Formula & Symmetry & observed & Functional & Average volume per atom [A^3/atom] \\
\hline
gallium phosphate & I$\bar{4}$ & GaPO4 (P3121): volume = 12.74 Å³/atom (293 K, diffraction) & SevenNet-l3i5 (machine-learned potential) & 15.6 \\
LiCa3 & Pm-3m & - & PBEsol & 36.1 \\
Al$_4$P$_3$As & I2$_1$2$_1$2$_1$ & - & GFN1-xTB (tight binding) & 21.4 \\
rock-salt aluminum arsenide & - & AlAs (F-43m): volume = 22.67 Å³/atom (diffraction) & PBEsol & 18.1 \\
TiVO$_4$ & Pmc2$_1$ & - & PET-OMat-S (machine-learned potential) & 16.8 \\
Zr2Ti3MoN6 & Cm & - & PBEsol & 10.3 \\
SiSeS & I2$_1$2$_1$2$_1$ & - & WC & 23.5 \\
hcp lead & P6$_3$/mmc & volume = 29.31 Å³/atom (diffraction) & MACE-MPA-0 (machine-learned potential) & 31.5 \\
Cd$_5$STe$_4$ & Cm & - & Stillinger-Weber (force field) & 32.0 \\
HfZr$_2$S$_6$ & P$\bar{3}$m1 & - & r2SCAN & 19.5 \\
LuSi$_2$NbO$_8$ & I$\bar{4}$m2 & - & PBE & 10.9 \\
rock-salt cadmium sulphide & Fm$\bar{3}$m & CdS (F-43m): volume = 24.81 Å³/atom (diffraction) & PBE & 20.8 \\
GaAlAs2 & C2 & - & PBE & 23.8 \\
aluminum monoxycarbide & R3m & - & MACE-MPA-0 (machine-learned potential) & 11.6 \\
YB3C3 & R3m & - & SevenNet-l3i5 (machine-learned potential) & 9.7 \\
Heusler LiPd$_2$Ge & Fm$\bar{3}$m & - & PBEsol & 13.4 \\
MgHgZnS$_3$ & P3m1 & - & PET-MAD-S 1.6 (machine-learned potential) & 22.7 \\
Ge$_4$Si & C2/m & - & PBE & 23.2 \\
Zn$_7$Ag & P$\bar{6}$m2 & - & vdW-DF-C09 & 13.7 \\
AlInN$_2$ & P4/mmm & - & r2SCAN & 10.7 \\
In$_2$AlGaP$_4$ & Pm & - & PBE+D3(BJ) & 22.8 \\
rhombohedral perovskite potassium niobate & - & KNbO3 (P4mm): volume = 12.98 Å³/atom (diffraction) & PBEsol & 12.8 \\
Li$_{18}$Si$_7$Ge & P3m1 & - & PET-OMat-S (machine-learned potential) & 15.0 \\
weberite-type Na$_2$NiAlF$_7$ & - & - & PBEsol & 11.8 \\
Mg$_2$ZnO$_3$ & P$\bar{3}$m1 & - & PBEsol & 9.5 \\
Ta$_2$VNb$_3$C$_6$ & C2/m & - & PET-OMAD-S (machine-learned potential) & 10.7 \\
NbMoV8Si6 & I-42m & - & LDA & 13.0 \\
Ga2AsCl & Pmn21 & - & r2SCAN & 26.4 \\
HZO & Pc & - & SevenNet-l3i5 (machine-learned potential) & 11.6 \\
silver antimonate & P4/mbm & AgSbO3 (Fd-3m): volume = 13.44 Å³/atom (298 K, diffraction) & PBEsol & 12.0 \\
Na4SeS5 & Cm & - & vdW-DF-cx & 21.3 \\
Ag3NbTe3S & R3m & - & PBE & 31.9 \\